compound  symmetry  case  experimental value  theory  remark  result
TaMoRhCu5  Cm  2 + 2 superlattice  -  HSE03  -  density of states N(E) averaged over approximately E_F ± 0.4 eV 0.590 states/eV per atom
tetragonal cadmium diarsenide  I4122  -  -  PBEsol  -  shear modulus (VRH average) 20.33 GPa; Young's modulus (Voigt–Reuss–Hill average) 53.03 GPa; C11 50.88 GPa; C12 38.74 GPa; C13 37.00 GPa; C33 91.16 GPa
tetragonal CeSeCl  P4/nmm  -  -  r2SCAN  -  formation enthalpy -2.34 eV atom⁻¹
rhombohedral samarium scandium arsenide (SmScAs2)  R-3m  -  -  HSE06  -  density of states N(E) averaged over approximately E_F ± 0.4 eV 0.141 states/eV per atom; spin polarisation of the electronic states near the Fermi level 50.17 %; maximum site-projected spin moment 4.980 μB
2H-silicon carbide  -  -  SiC (phase not stated): bulk modulus = 221 GPa  PBEsol  -  bulk modulus B 222 GPa
A-type lutetium oxide  P-3m1  -  Lu2O3 (cubic, Ia-3): band gap = 5.8 eV  LDA  -  computed band gap 3.67 eV
cubic aluminum vanadate  Fd-3m  -  -  PBEsol  -  formation enthalpy -2.53 eV atom⁻¹
monoclinic mercury indium gallium sulfide (HgInGaS4)  P2  2 + 2 superlattice  HgInGaS4 (hexagonal): band gap = 2.3 eV  HSE06@PBE  -  computed band gap 2.29 eV
manganese gallium selenide (Mn2Ga2Se5)  -  sheet, two layers, parallel, Se over Se  -  HSE06  -  VBM depth below vacuum 4.52 eV
AlTe  Fm-3m  -  -  r2SCAN  -  calculated density 5.150 g/cm3; average nearest-neighbor distance 2.921 angstrom; cell length a 5.842 angstrom; mean interatomic distance between aluminum and its 6 nearest neighbouring atoms 2.921 angstrom
monoclinic Ag-Cd-In-Ga compound Ag2Cd2InGa  Pm  -  -  HSE06  doubtful: it relaxed to a cell whose proportions differ from the given one's by over 8%  density of states N(E) averaged over approximately E_F ± 0.4 eV 0.247 states/eV per atom
orthorhombic strontium iron oxide (SrFeO2)  Cmcm  -  SrFeO2 (P4/mmm): ordered moment = 3.6 μB (for Fe, 10 K, neutron powder diffraction)  AM05+U  -  maximum site-projected spin moment 3.777 μB
tetragonal Ta-Ti-Co compound TaTiCo6  P4/nmm  2 + 2 superlattice  -  PBEsol  -  V/N 11.5 Å^3/atom
VFe2NiPt  P2/m  1 + 1 superlattice  -  PBEsol+DMFT  -  maximum dynamically screened moment of a d shell in the paramagnetic state 1.364 μB; largest instantaneous d-shell magnetic moment 2.205 μB; quasiparticle mass renormalization 2.399
orthorhombic Ir-Rh-Al-Ga compound Ir2Rh4Al3Ga3  Pmmm  1 + 1 superlattice  -  PET-OMat-S (machine-learned potential)  -  formation enthalpy -0.80 eV atom⁻¹
scheelite-type CaMoO4  I41/a  -  volume = 12.99 Å³/atom (298 K, diffraction)  HSE06  -  V/N 13.1 Å^3/atom